DFT results

According to PBE+D3(BJ), Bi2 Cl1 I1 S2 [Pmn21, No. 31] has a computed smallest direct gap of 1.942 eV.
According to HSE06@PBE, willemite-II Si3N4 has a computed smallest direct gap of 5.731 eV. In experiments on Si3N4 (cubic spinel, Fd-3m), the band gap is 4.8 eV (powder, soft X-ray absorption and emission spectroscopy).